Benchmark for hexagonal perovskite BaVS3

### Lattice constant c
| source | value | notes |
|---|---|---|
| DFT-PBE | 5.709 Å | calculated |
| lab | 5.615 Å | hexagonal, 300 K, synchrotron powder XRD |

### Density
| source | value | notes |
|---|---|---|
| DFT-PBE | 4.226 g/cm³ | calculated |
| DFT-r2SCAN | 4.21 g/cm³ | calculated |
| lab | 4.28 g/cm³ | hexagonal, X-ray diffraction |

### Lattice constant a
| source | value | notes |
|---|---|---|
| DFT-PBE | 6.722 Å | calculated |
| lab | 6.72 Å | hexagonal, 298 K |
| lab | 6.713 Å | hexagonal, 300 K, synchrotron powder XRD |

### Volume
| source | value | notes |
|---|---|---|
| SevenNet-0 (machine-learned potential) | 22.46 Å³/atom | calculated |
| DFT-PBE | 22.35 Å³/atom | calculated |
| MACE-MPA-0 (machine-learned potential) | 21.95 Å³/atom | calculated |
| PET-OMat-S (machine-learned potential) | 22.44 Å³/atom | calculated |
| DFT-r2SCAN | 22.43 Å³/atom | calculated |
| lab | 22.06 Å³/atom | diffraction |